Calculated properties

Within HSEsol, a neutral missing Cl atom (v_Cl) (6-fold site) in Li6MgCl8 Suzuki phase (supercell size: 30 atoms) is found to have a calculated largest spacing between adjacent energy levels near the Fermi level of 4.388 eV, a calculated energy gap between occupied and unoccupied states of 0.960 eV, a net spin magnetic moment per cell of 0.998 μ_B and a maximum atom-resolved spin moment of 0.019 μ_B.
Within HSE06@PBE, a sheet of Sb4S3Te3 (Cm) (layer count 1) is found to have a calculated lowest direct band-gap energy E_dir of 1.190 eV.
Within PBE, the (100) surface of In5N4As (Imm2) (3.7 Å film) is found to have a calculated bandgap energy of 1.21 eV.
Within PBEsol, a (001) film of NiFe (t_film ≈ 8 Å, surface ∥ parent {311}_cubic, outermost Fe → Ru) is found to have a magnetization M of 1.10 Bohr magnetons per atom.
Within r2SCAN, ReMoP2I2 (Pmc21) is found to have a calculated bandgap energy of 0.00 eV.
Within MS2, the (110) facet of 3C-GaP (13.5 Å slab) is found to have an electron affinity of 4.40 eV. In experiments on the (110) surface of GaP (F-43m), the electron affinity is 3.74 eV ((110) face, photoemission ionisation energy less the band gap).
Within r2SCAN, Al-site Ge (Ge_Al) in wurtzite AlAs (P63mc) (site fraction 1/24) (remark: doubtful: it includes the strain energy of another functional's geometry) is found to have a substitutional energy of 2.14 eV.
Within r2SCAN, a sheet of HfPt3Se4Te4 (P3m1) (1 layer) (remark: doubtful) is found to have an ionization potential (IP) of 5.56 eV.